DFT results

rhombohedral CaPt$_4$O$_8$ [R$\bar{3}$m]
functional: r2SCAN
enthalpy of formation: -0.8 eV per atom

ScPt6Cd [P4/mmm]
functional: SevenNet-l3i5 (machine-learned potential)
enthalpy of formation: -0.6 eV per atom

Sn5STe4 [C2/m]
functional: PBEsol
enthalpy of formation: -0.3 eV per atom

Sc3CdIr4Rh4Al4 [P-43m]
functional: PBEsol
enthalpy of formation: -0.9 eV per atom

Hg2SSe [R3m], R3m order with 12% unlike pairs
functional: SOGGA
remark: doubtful: it includes the strain energy of another functional's geometry
enthalpy of formation: -0.2 eV per atom

monoclinic Rb$_2$Li$_2$ZrS$_4$ [C2]
functional: MACE-MPA-0 (machine-learned potential)
enthalpy of formation: -1.3 eV per atom

tetragonal Nb$_2$Co$_2$GaP [I$\bar{4}$2d]
functional: MACE-MPA-0 (machine-learned potential)
enthalpy of formation: -0.4 eV per atom

monoclinic Pd$_8$Ge$_2$Bi [C2/m]
functional: SevenNet-0 (machine-learned potential)
enthalpy of formation: -0.4 eV per atom

monoclinic CuAgPO$_3$ [Pc]
functional: PBEsol
enthalpy of formation: -1.2 eV per atom

orthorhombic Ti$_3$C$_2$N [Immm]
functional: AM05
remark: doubtful: it includes the strain energy of another functional's geometry
enthalpy of formation: -1.3 eV per atom

cubic TiIrCoPt [F$\bar{4}$3m]
functional: optPBE-vdW
enthalpy of formation: -0.3 eV per atom

NiGe2F6 [C2/m]
functional: rev-vdW-DF2
enthalpy of formation: -2.0 eV per atom

orthorhombic HfZrW$_2$Si$_2$ [Amm2]
functional: PBEsol
enthalpy of formation: -0.2 eV per atom

BaMgBiTaO6 [F-43m]
functional: BEEF-vdW
enthalpy of formation: -2.5 eV per atom

rhombohedral BaOsF$_6$ [R$\bar{3}$]
functional: HSE06
enthalpy of formation: -2.7 eV per atom

orthorhombic ordered AlP$_{0.4}$Sb$_{0.6}$ [Imm2]
functional: PBEsol
enthalpy of formation: -0.2 eV per atom

YIrAl [P-62m]
functional: SevenNet-l3i5 (machine-learned potential)
enthalpy of formation: -0.9 eV per atom

Ga5Bi2AsSb2 [I-4m2]
functional: PET-OMat-S (machine-learned potential)
enthalpy of formation: -0.1 eV per atom

GaAsS4 [I-4]
functional: r2SCAN
enthalpy of formation: -0.4 eV per atom

monoclinic AuPb$_4$P$_2$ [C2/m]
functional: PBEsol
enthalpy of formation: 0.1 eV per atom

tetragonal Co$_2$NiSn [P4/mmm]
functional: r2SCAN
remark: doubtful: it relaxed to a cell whose proportions differ from the given one's by over 8%
enthalpy of formation: 0.1 eV per atom

grumiplucite (HgBi$_2$S$_4$)
functional: r2SCAN
enthalpy of formation: -0.4 eV per atom

rhombohedral Mg$_3$Ga$_2$O$_6$ [R3m]
functional: PBEsol
enthalpy of formation: -2.3 eV per atom

tetragonal ordered GeS$_{0.5}$Se$_{0.5}$ [P4/mmm]
functional: rSCAN
enthalpy of formation: -0.1 eV per atom

trigonal Hf$_4$WSe$_8$Te$_2$ [P3m1]
functional: rev-vdW-DF2
enthalpy of formation: -1.0 eV per atom

tetragonal GeSb$_2$S$_4$ [I$\bar{4}$m2]
functional: PET-OMat-S (machine-learned potential)
enthalpy of formation: -0.1 eV per atom

Au2ZnGeS4 [#31]
functional: PET-OMat-S (machine-learned potential)
enthalpy of formation: -0.3 eV per atom

rhombohedral Sb$_4$Se$_3$ [R$\bar{3}$m]
functional: HSE06+D3(BJ)
remark: doubtful: it includes the strain energy of another functional's geometry
enthalpy of formation: -0.2 eV per atom

hexagonal Mg$_3$PtGa$_3$Ge$_2$ [P$\bar{6}$2m]
functional: PET-MAD-S 1.6 (machine-learned potential)
enthalpy of formation: -0.4 eV per atom

orthorhombic In$_6$P$_4$SbAs [C222]
functional: rSCAN
remark: doubtful: it includes the strain energy of another functional's geometry
enthalpy of formation: -0.3 eV per atom

In3Se [Imm2]
functional: PBEsol
remark: doubtful: it relaxed to a cell whose proportions differ from the given one's by over 8%
enthalpy of formation: -0.2 eV per atom

monoclinic C$_2$H$_6$O$_6$ [P2$_1$/c]
functional: r²SCAN+D3(BJ)-ATM
enthalpy of formation: -1.1 eV per atom
expt.: formation enthalpy -1426 kJ/mol (298 K, combustion calorimetry)